{"compound": "Na2Lu4Si7CP2N16", "space_group": "Cm", "method": "r2SCAN meta-GGA", "crystallographic density D_x [g/cm³]": 5.48, "energy relative to the most stable decomposition products [meV atom⁻¹]": 66, "atomization energy per atom [eV per atom]": 5.77}
{"compound": "MgPo(110) surface", "space_group": "F-43m, cubic", "method": "band alignment in G0W0 (on r2SCAN's bands)", "G0W0 ionization potential [eV]": 6.60, "E_vac − E_CBM (G0W0, most stable face) [eV]": 4.05}
{"compound": "Mn40Fe15B", "space_group": "P1, triclinic", "method": "r2SCAN meta-GGA", "bulk modulus B [GPa]": 83}
{"compound": "MgAl2SnN4", "space_group": "I-4, tetragonal", "method": "r2SCAN meta-GGA", "magnetization M [Bohr magnetons per atom]": 0.00}
{"compound": "VPt3", "space_group": "P6_3/mmc, hexagonal", "method": "r2SCAN meta-GGA", "crystallographic density D_x [g/cm³]": 17.90, "energy relative to the most stable decomposition products [meV atom⁻¹]": 25, "atomization energy per atom [eV per atom]": 5.93, "total density of states (TDOS) at E_F [per eV per atom]": 1.14}
{"compound": "L12 Ni3Ge", "space_group": "Pm-3m", "system": "(111) surface", "method": "r2SCAN meta-GGA", "remark": "on (111), next to Ni", "kinetic barrier to dissociative adsorption of H2O gas with the r2SCAN meta-GGA [eV]": 0.40, "energy barrier for H2O dissociation from the molecularly adsorbed state (r²SCAN) [eV]": 0.75, "r²SCAN transition state energy for dissociative chemisorption of H2O [eV]": 0.4, "DFT-r2SCAN energy of side-by-side H2O dissociation products [eV]": -0.64}
{"compound": "RbSr3Cu11AuO16", "space_group": "Cm, monoclinic", "method": "HSE06 hybrid DFT", "calculated smallest valence-to-conduction band separation at the same k-point [eV]": 2.85, "crystallographic density D_x [g/cm³]": 5.42, "energy relative to the most stable decomposition products [meV atom⁻¹]": 31}
{"compound": "In3TeSe2", "space_group": "P6_3cm, hexagonal", "method": "HSE06 hybrid DFT", "calculated smallest valence-to-conduction band separation at the same k-point [eV]": 0.91, "calculated energy gap including spin-orbit interaction [eV]": 0.85}
{"compound": "Si2AsPCl2", "space_group": "P3, trigonal", "system": "S incorporated on the Cl sublattice (SCl)", "method": "the study of a defect (r2SCAN+rVV10, along one configuration coordinate)", "RT width of the acceptor PL band [eV]": 0.35, "Huang–Rhys parameter S of the defect center": 10.5}
{"compound": "RhBO3", "space_group": "R-3c, rhombohedral", "method": "B3LYP", "calculated smallest valence-to-conduction band separation at the same k-point [eV]": 3.42, "calculated energy gap including spin-orbit interaction [eV]": 3.34, "crystallographic density D_x [g/cm³]": 5.83, "energy relative to the most stable decomposition products [meV atom⁻¹]": -50}
{"compound": "CaSi(BO3)2", "space_group": "R-3", "method": "HSE06 hybrid DFT", "calculated smallest valence-to-conduction band separation at the same k-point [eV]": 7.96}
{"compound": "CrGeO5", "space_group": "Pc, monoclinic", "method": "r2SCAN+rVV10", "atomic volume [Å^3/atom]": 10.0}
{"compound": "GaVI3", "space_group": "R3c, rhombohedral", "method": "r2SCAN+rVV10", "magnetization M [Bohr magnetons per atom]": 0.60}
{"compound": "InMo3SeS2", "space_group": "Pm, monoclinic", "method": "r2SCAN+rVV10", "enthalpy of formation [eV per atom]": -0.57}
{"compound": "spinel CdAl2O4", "experimental value": "formation enthalpy -1917 kJ/mol, or -2.838 eV/atom (298 K, Kubaschewski's thermochemical tables)", "method": "r2SCAN+rVV10", "enthalpy of formation [eV per atom]": -2.75}
{"compound": "ZrSnTe", "space_group": "P4/nmm", "system": "(001) surface", "method": "r2SCAN+rVV10", "workfunction [eV]": 4.74}